r²SCAN predicts that intermetallic LaFe4Al8 (P1) has a bulk modulus of 105 GPa. r²SCAN gives CaBi(PO4)Cl2 (P-1) a bulk modulus of 23 GPa. r²SCAN gives CoNiCu3 (R3m) a bulk modulus of 182 GPa. GGA-PBEsol predicts that triuranium silicide (I4/mmm) has a bulk modulus of 161 GPa. In the lab, U3Si (I4/mcm) shows a bulk modulus of 101.8 GPa.